According to r²SCAN with the gap of HSE06, with independent particles, CuInP2Se6 in P-31c has a highest principal refractive index n_max (λ → ∞) of 3.10 and an E0 (Wemple-DiDomenico model) of 4.3 eV. At the r2SCAN meta-GGA level, MgGe in Pnma shows an enthalpy of formation of -0.13 eV/atom. According to r2SCAN meta-GGA, MgMnB4 in Cmmm has a ρ_calc of 3.90 g/cc, an energy above the convex hull of competing phases of 7 meV atom⁻¹, an atomization energy per atom of 5.24 eV/atom and an electronic density of states at the Fermi level N(EF) of 0.09 per eV per atom. According to r2SCAN meta-GGA, Cs2PdC2 in P-3m1 (temperature: 300) has a c-axis lattice thermal conductivity at 300 K from the Boltzmann transport equation with r2SCAN of 11.43 W m-1 K-1. At the r2SCAN meta-GGA level, Cs8KYZr3As8 in C2 shows a ρ_calc of 4.07 g/cc, an energy above the convex hull of competing phases of 15 meV atom⁻¹ and an atomization energy per atom of 3.29 eV/atom. Experiment gives WO3 (monoclinic, P21/c) a formation enthalpy of -842.7 kJ/mol, or -2.184 eV/atom (298 K). At the r2SCAN meta-GGA level, WO3 in R-3c shows an enthalpy of formation of -2.27 eV/atom. According to r²SCAN+U, Li3CrF6 in P21/c (remark: the magnetic order is undecided) has a largest local moment of 2.40 μB, a μ_0M_s of 0.37 T and an energy change from FM to the most stable non-FM ordering of 0.0 meV per magnetic atom. At the HSE06 hybrid DFT level, ScPtP in F-43m shows a theoretical minimum vertical gap between the valence and conduction bands of 0.68 eV. According to r2SCAN meta-GGA, Zr7N8 in Fm-3m has an enthalpy of formation of -1.87 eV/atom. According to r²SCAN+rVV10, Ga2Te5 in C2/m (temperature: 300) has a c-axis lattice thermal conductivity at 300 K from the Boltzmann transport equation with r2SCAN of 1.18 W m-1 K-1. Experiment gives BiS2 (monoclinic high-pressure phase, C2/m) a band gap of 1.1 eV (powder, UV-Vis-NIR spectroscopy). At the HSE06 hybrid DFT level, BiS2 in C2/m shows a theoretical electronic band gap of 1.73 eV. At the phonons alone in r²SCAN, at 300 K level, YZn3 in Pnma shows an electron MFP at 300 K from r²SCAN of 5.4 nm.